Benchmark for ReOF4 (C2/c)

Volume: calculated: r2SCAN+rVV10 13.63 Å³/atom; rVV10 14.28 Å³/atom; BEEF-vdW 15.73 Å³/atom | expt.: 14.83 Å³/atom (diffraction)